Lattice constant a: calculated and measured

Hf2SnN MAX phase (P63/mmc)
- calculated, r2SCAN: 3.252 Å
- expt.: 3.31 Å (MAX phase)
- expt.: 3.3 Å

pyrochlore La2Hf2O7
- calculated, PBEsol: 10.69 Å
- calculated, LDA: 10.62 Å
- calculated, vdW-DF-cx: 10.73 Å
- calculated, PBE0: 10.77 Å
- calculated, HSE06: 10.76 Å
- calculated, r2SCAN: 10.74 Å
- calculated, r²SCAN+rVV10: 10.74 Å
- calculated, PBE: 10.83 Å
- expt.: 10.77 Å (pyrochlore)

2H-ZnSe
- calculated, r²SCAN+D3(BJ): 3.977 Å
- calculated, r2SCAN: 3.999 Å
- calculated, PBE: 4.05 Å
- calculated, PBEsol: 3.979 Å
- calculated, PBE+D3(BJ): 3.987 Å
- calculated, HSE06: 4.026 Å
- calculated, LDA: 3.92 Å
- expt.: 3.996 Å (wurtzite)
- expt.: 4.003 Å (wurtzite)
- expt.: 3.98 Å (wurtzite)
- expt.: 4 Å (wurtzite, 300 K)

MgLaTl (P-62m)
- calculated, PBE: 7.873 Å
- calculated, PBEsol: 7.748 Å
- expt.: 7.813 Å (diffraction)

RbFeMo2O8 (P-3m1)
- calculated, HSE06: 5.695 Å
- calculated, r2SCAN: 5.7 Å
- calculated, BEEF-vdW: 5.774 Å
- calculated, PBEsol: 5.692 Å
- calculated, LDA: 5.506 Å
- calculated, PBE: 5.754 Å
- calculated, rVV10: 5.751 Å
- calculated, BLYP: 5.8 Å
- expt.: 5.69 Å

GdAgCu4 (F-43m)
- calculated, PBEsol: 7.053 Å
- expt.: 7.163 Å (AuBe5 type, powder, X-ray diffraction)

Ag3BO3 (R32)
- calculated, r2SCAN: 10.08 Å
- expt.: 9.873 Å (diffraction)

CoSn-type RhPb
- calculated, revTPSS: 5.66 Å
- calculated, PBE: 5.752 Å
- calculated, PBEsol: 5.661 Å
- calculated, MS2: 5.654 Å
- calculated, HSE06: 5.673 Å
- calculated, r2SCAN: 5.707 Å
- calculated, LDA: 5.619 Å
- calculated, vdW-DF2: 5.973 Å
- expt.: 5.678 Å (CoSn type, X-ray diffraction)

EuCo2As2 (I4/mmm)
- calculated, PBEsol: 3.958 Å
- calculated, PBE: 4.022 Å
- expt.: 3.91 Å (single crystal, 295 K, single-crystal XRD)
- expt.: 3.929 Å (ThCr2Si2 type, single crystal, 293 K, single-crystal X-ray diffraction)
- expt.: 3.967 Å (295 K, laboratory powder XRD)

H4MnAs3NS6 (R3)
- calculated, r2SCAN: 9.263 Å
- calculated, HSE06: 9.281 Å
- expt.: 9.187 Å (93 K, diffraction)

UFeGa (P-62m)
- calculated, PBEsol: 6.433 Å
- expt.: 6.725 Å (Fe2P type)
- expt.: 6.731 Å (Fe2P type)

Ba3Er2O5Cl2 (I4/mmm)
- calculated, PBEsol: 4.352 Å
- expt.: 4.386 Å (single crystal, 200 K, single-crystal X-ray diffraction)

HfCuSi2 (P4/nmm)
- calculated, r2SCAN: 3.663 Å
- expt.: 3.732 Å (AsCuSiZr type, X-ray diffraction)

tetragonal Mo5Si3 (I4/mcm)
- calculated, PBE: 9.681 Å
- calculated, revTPSS: 9.618 Å
- calculated, BLYP: 9.803 Å
- calculated, OFR2: 9.616 Å
- calculated, r2SCAN: 9.644 Å
- calculated, PBEsol: 9.609 Å
- calculated, LDA: 9.555 Å
- calculated, r²SCAN+rVV10: 9.624 Å
- expt.: 9.648 Å (W5Si3 type)

Ho3Ni6Al2 (Im-3m)
- calculated, PBE: 8.869 Å
- expt.: 8.888 Å (diffraction)

Ni2In-type Zr2Al
- calculated, r2SCAN: 4.899 Å
- calculated, PBEsol: 4.856 Å
- expt.: 4.882 Å (C7)
- expt.: 4.904 Å (hexagonal)